According to PET-OMAD-S (machine-learned potential), Hf4GaSnN2 (P-6m2) has a formation energy of -1.2 eV per atom.

According to MACE-MPA-0 (machine-learned potential), monoclinic Mg1 Pb3 S3 Se1 (No. 8) has a formation energy of -0.7 eV per atom.

According to MACE-MPA-0 (machine-learned potential), monoclinic Ba2 Ge1 La2 Si3 (No. 8) has a formation energy of -0.6 eV per atom.

At the MACE-MPA-0+D3(BJ) (machine-learned potential) level, rhombohedral In3 N7 Sc4 (No. 146) shows a formation energy of -1.1 eV per atom.

At the HSE06 level, trigonal Ca1 Ni3 Sr1 (No. 156) (remark: doubtful: it includes the strain energy of another functional's geometry) shows a formation energy of 0.0 eV per atom.

According to SevenNet-l3i5 (machine-learned potential), monoclinic Ga4 Mn2 Rh1 Ru5 (No. 8) (remark: not the ground state) has a formation energy of -0.3 eV per atom.

At the HSE06 level, monoclinic Mg5 S1 Se3 Te1 (No. 8) shows a formation energy of -1.3 eV per atom.

At the r2SCAN level, rhombohedral Cl6 Ge1 Li1 Na1 Pb1 (No. 146) shows a formation energy of -1.5 eV per atom.

According to HSE06, orthorhombic Al1 In1 Zr2 (No. 47) (remark: doubtful: it includes the strain energy of another functional's geometry) has a formation energy of -0.4 eV per atom.

At the revTPSS level, tetragonal Ag2 Al1 In1 La1 (No. 123) (remark: doubtful: it includes the strain energy of another functional's geometry) shows a formation energy of -0.3 eV per atom.

At the r2SCAN level, Cs3Ag2Cl3IBr (I-4m2) shows a formation energy of -1.5 eV per atom.

At the PBEsol level, ZrTiGeSi3 (C2) shows a formation energy of -0.6 eV per atom.

At the PBEsol level, V2Se3 (P-1) (remark: not the ground state) shows a formation energy of -0.8 eV per atom.

At the HSE06 level, tetragonal Fe4 Mn1 Ni15 (No. 123) shows a formation energy of -0.3 eV per atom.

At the LDA level, CaIrSn3 (I4mm) (remark: doubtful: it includes the strain energy of another functional's geometry) shows a formation energy of -0.4 eV per atom.

According to PBEsol, orthorhombic Ge1 Pt2 Y1 (No. 62) has a formation energy of -1.1 eV per atom.

At the r²SCAN+SOC level, TaVN (P3m1) (remark: doubtful: it includes the strain energy of another functional's geometry) shows a formation energy of -0.9 eV per atom.

According to PBEsol, tetragonal B1 Ca1 Co2 P1 (No. 107) has a formation energy of -0.7 eV per atom.

According to vdW-DF2, orthorhombic Cu3 La3 Pt1 Y1 (No. 25) has a formation energy of -0.5 eV per atom.

At the PET-MAD-S 1.6 (machine-learned potential) level, MnP-type IrSi (No. 62) shows a formation energy of -0.7 eV per atom. Experiment gives it a formation enthalpy of -127.6 kJ/mol (powder, high-temperature mixing calorimetry).

At the rVV10 level, a free-standing 2D crystal of In<sub>2</sub>Te<sub>5</sub>(II) (number of layers: 1) shows a formation energy of -0.1 eV per atom.

According to PBEsol, tetragonal Ag8 As6 Ba4 Bi1 Sn1 (No. 121) has a formation energy of -0.5 eV per atom.

At the PET-MAD-S 1.6 (machine-learned potential) level, tetragonal Bi1 Cs1 Mg1 (No. 129) shows a formation energy of -0.6 eV per atom.

According to PET-OMat-S+D3(BJ) (machine-learned potential), Ga4P3Bi (P-43m) has a formation energy of -0.2 eV per atom.